At the PET-OMat-S (machine-learned potential) level, Mg4ZnS2Se3 (Imm2) (remark: without LO-TO splitting) shows a maximum zone-center phonon frequency (no LO-TO splitting) of 355 cm-1.
At the PET-OMat-S (machine-learned potential) level, GaAlNP (P3m1) (remark: without LO-TO splitting) shows a maximum zone-center phonon frequency (no LO-TO splitting) of 643 cm-1.
According to PBEsol, Sr3Ag2Mg2P4 (P-3m1) (-1% biaxial strain in the (10-10) plane) (remark: without LO-TO splitting) has a maximum zone-center phonon frequency (no LO-TO splitting) of 337 cm-1.
According to LDA, PbBrI (R-3m) ((0001) in-plane biaxial strain of -1%) (remark: without LO-TO splitting) has a maximum zone-center phonon frequency (no LO-TO splitting) of 144 cm-1.
Experiment gives BAs (zinc blende, F-43m) a highest zone-centre phonon of 698 cm⁻¹ (single crystal, 294 K, Raman spectroscopy). According to r2SCAN, wurtzite boron arsenide (P6_3mc) (remark: without LO-TO splitting) has a maximum zone-center phonon frequency (no LO-TO splitting) of 710 cm-1.
At the r2SCAN level, Cs2HfBr5I (I4mm) ([110] axis strained by +2%, remaining dimensions unchanged) (remark: without LO-TO splitting) shows a maximum zone-center phonon frequency (no LO-TO splitting) of 195 cm-1.
At the PBEsol level, ZnGeSe3 (R-3) (remark: without LO-TO splitting) shows a maximum zone-center phonon frequency (no LO-TO splitting) of 254 cm-1.
At the r2SCAN level, Hf6PtAl2 (P-62m) ((11-20) in-plane biaxial strain of -3%) (remark: without LO-TO splitting) shows a maximum zone-center phonon frequency (no LO-TO splitting) of 341 cm-1.
According to r2SCAN, B2 CoZr (remark: not the ground state; without LO-TO splitting) has a maximum zone-center phonon frequency (no LO-TO splitting) of 194 cm-1.
At the PBEsol level, Cu2CdSnS2Te2 (Fmm2) (remark: without LO-TO splitting) shows a maximum zone-center phonon frequency (no LO-TO splitting) of 286 cm-1.
According to PET-MAD-S 1.6 (machine-learned potential), In5Ga2P5As2 (R3m) ((0001) in-plane biaxial strain of -0.75%) (remark: without LO-TO splitting) has a maximum zone-center phonon frequency (no LO-TO splitting) of 364 cm-1.
According to PET-OMat-S (machine-learned potential), MnPtCu2 (I4/mmm) (remark: without LO-TO splitting) has a maximum zone-center phonon frequency (no LO-TO splitting) of 228 cm-1.
According to PBEsol, SrZrSeO6 (P312) (lattice fixed to that of SrZrTeO6) (remark: without LO-TO splitting) has a maximum zone-center phonon frequency (no LO-TO splitting) of 627 cm-1.
At the HSE06 level, In3GaAs3Sb (R3m) (remark: without LO-TO splitting) shows a maximum zone-center phonon frequency (no LO-TO splitting) of 253 cm-1.
As measured, unstrained Sb2Te3 (rhombohedral, R-3m) has a highest zone-centre phonon of 165 cm⁻¹ (Raman spectroscopy). At the rVV10 level, rhombohedral antimony(III) telluride (R-3m) (+1.6% [1-100] uniaxial strain) (remark: without LO-TO splitting) shows a maximum zone-center phonon frequency (no LO-TO splitting) of 153 cm-1.
According to r2SCAN+rVV10, tungsten oxide tetrafluoride (I4) (remark: without LO-TO splitting) has a maximum zone-center phonon frequency (no LO-TO splitting) of 896 cm-1.
At the MACE-MPA-0+D3(BJ) (machine-learned potential) level, germanium(IV) fluoride (I-43m) (P = 6 GPa) (remark: without LO-TO splitting) shows a maximum zone-center phonon frequency (no LO-TO splitting) of 693 cm-1.
According to PBEsol, Hg3CdS4 (P-43m) (remark: without LO-TO splitting) has a maximum zone-center phonon frequency (no LO-TO splitting) of 278 cm-1.
At the PBEsol level, SrHN (I4mm) (remark: without LO-TO splitting) shows a maximum zone-center phonon frequency (no LO-TO splitting) of 3274 cm-1.
As measured, unstrained PtN2 (Pa-3) has a highest zone-centre phonon of 892 cm⁻¹ (Raman). According to r2SCAN, platinum pernitride (Pa-3) ((001) in-plane biaxial strain of +0.8%) (remark: without LO-TO splitting) has a maximum zone-center phonon frequency (no LO-TO splitting) of 890 cm-1.
At the CHGNet 0.3.0 (machine-learned potential) level, WMoSn (I4/mmm) ((001) in-plane biaxial strain of +0.5%) (remark: without LO-TO splitting) shows a maximum zone-center phonon frequency (no LO-TO splitting) of 179 cm-1.
According to HSE06, Zn3Ag (Cmmm) (remark: without LO-TO splitting) has a maximum zone-center phonon frequency (no LO-TO splitting) of 185 cm-1.
According to PET-OMat-S+D3(BJ) (machine-learned potential), RbHgInBr6 (P312) (remark: without LO-TO splitting) has a maximum zone-center phonon frequency (no LO-TO splitting) of 176 cm-1.
At the PBEsol+D3(BJ)-ATM level, MgRh2In (Fm-3m) (remark: without LO-TO splitting) shows a maximum zone-center phonon frequency (no LO-TO splitting) of 299 cm-1.